Calculated properties

At the PET-MAD-S 1.6 (machine-learned potential) level, orthorhombic CaScZn₄ [Pmmm] (biaxial ε∥ = +1%, (001) plane) shows a V/N of 19.0 Å3/atom.
According to DFT-r2SCAN, tetragonal Pd₅Sn₇ [I4mm] has a V/N of 21.1 Å3/atom.
At the DFT-r2SCAN level, orthorhombic YTiB₄ [Pmmm] (periodic 1/1 multilayer) shows a V/N of 10.4 Å3/atom.
In experiments on SiC (R3m), the volume is 10.33 Å³/atom (diffraction). According to PET-OMAD-S (machine-learned potential), SiC [P3m1] has a V/N of 10.3 Å3/atom.
According to r2SCAN+D3(BJ), trigonal Zr₃S₂Se₄ [P3̄m1] (biaxial ε∥ = -1%, (0001) plane) has a V/N of 24.2 Å3/atom.
According to DFT-PBEsol, monoclinic strontium hafnium oxide [C2/m] has a V/N of 14.9 Å3/atom.
At the DFT (LDA) level, orthorhombic GeSi₂ [Imma] shows a V/N of 20.5 Å3/atom.
According to DFT-r2SCAN, tetragonal Al₂GeSe [I4̄2d] (biaxial ε∥ = +3%, (001) plane) has a V/N of 24.4 Å3/atom.
According to PET-OMat-S (machine-learned potential), ZrTiCu4In2 [P4/mmm] has a V/N of 16.0 Å3/atom.
At the DFT-HSE06 level, rhombohedral Hf₃Al₂B₄ [R32] (under uniaxial strain of -0.8% in the [11̄00] direction) shows a V/N of 12.3 Å3/atom.
Experiment gives CsSnCl3 (Pm-3m) a volume of 33.35 Å³/atom (diffraction). At the DFT-HSE06 level, tetragonal caesium tin chloride [I4/mcm] shows a V/N of 34.8 Å3/atom.
At the DFT-PBEsol level, In4GaAl3As8 [P-4m2] shows a V/N of 25.3 Å3/atom.